molybdenum monoboride in I4<sub>1</sub>/amd, tetragonal, ε<sub>biax</sub> = -2.4% in the (001) plane, all other strains zero by LDA (remark: doubtful) => energy relative to the unstrained cell 31.81 meV/atom
Al<sub>3</sub>Te<sub>2</sub>S in P-3m1, trigonal by LDA => calculated band gap 0.00 eV
ordered AlTe<sub>0.25</sub>Se<sub>0.5</sub>S<sub>0.25</sub> in R3m, rhombohedral by LDA => mean electron mass 0.42 m_e
LiFeNb<sub>2</sub>O<sub>6</sub> in Pmm2, orthorhombic, at p = 8 GPa by r2SCAN => volume 10.9 Å³/atom
CaFeO<sub>2</sub> in P4/mmm, tetragonal by PBE+U => net moment 0.97 μB/atom
ZrTa2C3 in P21/m by PBEsol => energy of formation -0.80 eV/atom
W in Im-3m by PBE => volume 16.1 Å³/atom; vs experimental value: volume = 15.85 Å³/atom (298 K, diffraction)
rhombohedral bismuth(III) selenide in R-3m, rhombohedral by PBE+D3(BJ) => energy of formation -0.40 eV/atom; vs experimental value: formation enthalpy = -139 kJ/mol (at 298 K, by electromotive force measurements)
In<sub>3</sub>Ga<sub>2</sub>AlP<sub>6</sub> in P3m1, trigonal, ε<sub>biax</sub> = +2.4% in the (0001) plane, all other strains zero by HSE06@PBE => calculated band gap 1.31 eV
Ga2AsSb in P3m1, on the lattice of In2AsSb by PBEsol (remark: doubtful) => density of states within about 0.2 eV of the Fermi level 0.070 states/eV per atom
InAl7N8 in Cm, +1.6% uniaxial strain along [100] by PBEsol => calculated smallest direct gap 2.466 eV
Pt2Pd2GeSi in Cm by r2SCAN => volume 16.0 Å³/atom